Calculated properties

Task: estimate the HSE06 result for Zn$_{3}$MgSi$_{4}$As$_{8}$ in P1 (remark: without LO-TO splitting).
Answer: top zone-centre optical mode 420 1/cm

Task: estimate the SevenNet-0 (machine-learned potential) result for InGd$_{5}$ in P4/mmm (remark: without LO-TO splitting).
Answer: top zone-centre optical mode 93 1/cm

Task: estimate the optB86b-vdW result for zirconium(IV) selenide (ZrSe$_{2}$) in R$\bar{3}$m (remark: without LO-TO splitting).
Answer: top zone-centre optical mode 243 1/cm

Q: What does r2SCAN give for MgCd2SbClI2 in Pm (remark: without LO-TO splitting)?
A: The top zone-centre optical mode is 279 1/cm.

Task: estimate the PBEsol result for bismuth tungsten oxide (Bi$_{2}$WO$_{6}$) in Aea2 (at a pressure of 4 GPa) (remark: without LO-TO splitting).
Answer: top zone-centre optical mode 1001 1/cm
In experiments on Bi2WO6 (orthorhombic Aurivillius, Pca21) at ambient pressure, the highest zone-centre phonon is 816 cm⁻¹ (powder, 300 K, Raman).

Q: What does HSE06 give for AgCuSrGeS$_{3}$Se in P1 (remark: doubtful: this method may have relaxed the cell to another structure than the given one; without LO-TO splitting)?
A: The top zone-centre optical mode is 403 1/cm.

Task: estimate the r2SCAN+D3(BJ) result for trigonal elemental selenium in P3$_{1}$21 (-1.5% (10$\bar{1}$0) biaxial strain) (remark: without LO-TO splitting).
Answer: top zone-centre optical mode 237 1/cm
In the lab, unstrained Se (P3221) shows a highest zone-centre phonon of 237 cm⁻¹ (Raman-active A1 mode).

Task: estimate the r2SCAN result for Fe$_{2}$BaSbAs in I4mm (remark: doubtful: the cells may be in different spin or electronic states, so their differences needn't come from the stated change; without LO-TO splitting).
Answer: top zone-centre optical mode 306 1/cm

Q: What does HSE06 give for CsCl-type rhodium aluminide (-2% (111) biaxial strain) (remark: without LO-TO splitting)?
A: The top zone-centre optical mode is 317 1/cm.

Q: What does PBEsol give for Ga$_{5}$N$_{3}$As$_{2}$ in R3m (at a pressure of 2.5 GPa) (remark: without LO-TO splitting)?
A: The top zone-centre optical mode is 639 1/cm.

Task: estimate the PET-MAD-S 1.6+D3(BJ) (machine-learned potential) result for ZnHgSTe in I2$_{1}$2$_{1}$2$_{1}$ (remark: without LO-TO splitting).
Answer: top zone-centre optical mode 296 1/cm

Q: What does PET-OMat-S (machine-learned potential) give for SnCdAsSb in R3m ([0001] axis strained by +4.5%, remaining dimensions unchanged) (remark: without LO-TO splitting)?
A: The top zone-centre optical mode is 199 1/cm.

Task: estimate the r2SCAN result for Pb$_{2}$Ba$_{2}$P$_{2}$O in I4/mmm (remark: without LO-TO splitting).
Answer: top zone-centre optical mode 212 1/cm

Q: What does PET-OMat-S (machine-learned potential) give for YScZnAg in F-43m (remark: without LO-TO splitting)?
A: The top zone-centre optical mode is 173 1/cm.

Q: What does PBEsol give for Fe2Pt2Al in C2/m (remark: without LO-TO splitting)?
A: The top zone-centre optical mode is 323 1/cm.

Q: What does SOGGA11 give for ZnHOF in R3m (space group Cm before optimization) (remark: without LO-TO splitting)?
A: The top zone-centre optical mode is 3840 1/cm.